Cd1 Hg1 S1 Se1 (#160)
functional: HSE06
theoretical direct band gap: 0.69 eV

Co3 Ga1 Sc2 (#194)
functional: r²SCAN
D_calc: 6.41 g/cm^3
E_hull (compound itself excluded from the hull): -28 meV atom⁻¹
E_coh: 4.59 eV/atom
N(E_F): 0.66 per eV per atom

Sc1 Se3 Y1 (#161)
functional: r²SCAN
shallow-donor binding energy in the hydrogenic effective-mass approximation: 58.3 meV
donor Bohr radius: 6.4 Å
static dielectric constant for point-charge screening: 19.8

K3TlTaO3F3 (I4mm)
functional: r²SCAN
r2SCAN electronic dielectric constant: 3.01

Li1 N2 Na1 Sn2 (110) surface (#31)
functional: r²SCAN+rVV10
E_vac − E_VBM: 3.60 eV

YCo3Ga2 (P6/mmm)
functional: the learned potential PET-OMATPES, at its own relaxed structure and not DFT's
MLIP-relaxed volume: 14.60 Å^3/atom
MLIP formation energy (MLIP-relaxed structures): -0.311 eV/atom
energy relative to competing phases from a machine-learning potential at its own optimized geometries: 81 meV atom⁻¹

V5ReSi2 (P-4b2)
functional: r²SCAN
mean atomic volume: 13.3 Å^3/atom

O4 S1 Sr1 (#141)
functional: HSE06
mean atomic volume: 14.2 Å^3/atom
measured: O4 S1 Sr1 (Pnma): volume = 12.78 Å³/atom (diffraction)